DFT results

compound & symmetry & system & functional & remark & result & observed \\
\hline
2H-NbSe$_2$ & P6$_3$/mmc & +1% uniaxial strain along [11-20] & LDA & - & electronic DOS in a window of about ±0.2 eV centered on the Fermi energy 0.937 states/eV per atom; strain energy per atom 0.785 meV/atom; σ (uniaxial, tension positive) 1.228 GPa & - \\
CoCuBi & F-43m & - & HSEsol & - & net spin moment 0.67 μB/atom & - \\
BaSrSbI & R3m & - & SevenNet-0 (machine-learned potential) & - & cell volume per atom 43.5 Å³ per atom & - \\
As$_2$O$_3$ & R3m & -1% uniaxial strain along [1-100] & rVV10 & doubtful: it relaxed to a cell whose proportions differ from the given one's by over 8% & calculated E$_{gap}$ 2.52 eV & unstrained As2O3 (monoclinic, P21/c): band gap = 4.0 eV \\
cubic double perovskite Sr$_2$AlNbO$_6$ & - & +1.5% biaxial strain in the (001) plane & PBEsol & - & calculated E$_{gap}$ 2.95 eV & - \\
Pt$_2$In & P6$_3$/mmc & at 5 GPa & HSE06 & - & calculated E$_{gap}$ 0.00 eV & - \\
B1 NpS & - & - & PBEsol & - & B$_0$ 106 GPa & - \\
LaMo2Si2C & P4/mmm & - & MACE-MPA-0 (machine-learned potential) & without LO-TO splitting & ω$_{max}$(Γ) 478 cm-1 & - \\
AuGaSTe & Cc & - & LAK & - & calculated E$_{gap}$ 2.10 eV & - \\
AsSeBr & P3m1 & - & r2SCAN+D3(BJ) & - & formation energy per atom -0.38 eV per atom & - \\
C$_4$H$_{10}$N$_2$O$_4$ & Pccn & -1% biaxial strain in the (010) plane & r2SCAN+D3(BJ) & doubtful & directionally averaged hole effective mass (harmonic mean) 6.400 m0 & - \\
Ti2Nb2C3 & R-3m & - & PBEsol & - & B$_0$ 213 GPa & - \\
Ir12FeCo2 & I4/m & - & MS0 & - & net spin moment 0.51 μB/atom & - \\
AlSb & R-3m & at 6 GPa & PBEsol & - & electronic DOS in a window of about ±0.2 eV centered on the Fermi energy 0.493 states/eV per atom; average band velocity magnitude at E$_F$ 14.37 10⁵ m/s & - \\
Ti$_5$Al & Cmmm & - & v2-sregTM & - & calculated E$_{gap}$ 0.00 eV & - \\
CdS & R3m & - & PBEsol & - & cell volume per atom 24.8 Å³ per atom & CdS (F-43m): volume = 24.81 Å³/atom (diffraction) \\